DFT results

In experiments on unstrained ZnS (F-43m), the static permittivity is 8.9 (300 K, oscillator fit to infrared reflectivity). Within DFT-PBEsol, 4H-zinc sulphide (+2.25% shear, axes [1-100] and [11-20]) is found to have a static permittivity of 8.9.
orthorhombic ordered Ba0.75Sr0.25HfO3 (Amm2) was studied in DFT-r2SCAN, where its static permittivity equals 42.0.
CSe2 (Cmce) was studied in SCAN+rVV10, where its calculated smallest direct gap equals 2.239 eV.
Within HISS+SOC, In4NSbPAs (Cm) is found to have a volume of 24.7 Å³/atom.
Within Stillinger-Weber (force field), rhombohedral ordered Hg0.4Zn0.6S0.4Te0.6 (R3m) ((10-10) biaxial strain, ε = +1%) (remark: without LO-TO splitting) is found to have a top optical phonon of 400 cm-1.
Within DFT-HSE06, tetragonal ordered Mg0.5Zn0.5S (I-42d) (uniaxially strained by +1% along [110]) is found to have a lowest optical phonon at the zone centre (negative if imaginary) of 104.2 cm⁻¹.
Within DFT-PBEsol, monoclinic ordered MgLaCuSi1.5Ge0.5 (C2) (constrained to the Mg2La2Ag2Si3Ge lattice) (remark: without LO-TO splitting) is found to have a top optical phonon of 358 cm-1.
Within DFT-PBEsol, trigonal Al3 As2 Sb1 (P3m1) (remark: doubtful) is found to have a mean electron mass of 0.10 m_e.
L12 TiAl3 (Pm-3m) was studied in PBEsol+DMFT, where its largest lasting moment of a d shell in the paramagnet equals 0.178 μB, its largest instantaneous moment of a d shell equals 1.656 μB and its mass enhancement of the quasiparticles equals 1.132.
Ba4P2FBr (P2/m) was studied in r²SCAN+D4 (remark: doubtful), where its mean electronic relative permittivity equals 5.275 and its long-wavelength refractive index (mean over directions) equals 2.297.
When Bi2Se2Te (rhombohedral tetradymite-type, R-3m) at ambient pressure is measured, the highest zone-centre phonon is 159 cm⁻¹ (300 K, polarised micro-Raman). skippenite (Bi2Se2Te) (R-3m) (at p = 1.5 GPa) was studied in r²SCAN+D3(BJ) (remark: without LO-TO splitting), where its top optical phonon equals 177 cm-1.
Sc3AlN4 (Cmmm) (-1.5% biaxial strain in the (001) plane) was studied in M05-2X, where its calculated smallest direct gap equals 4.041 eV.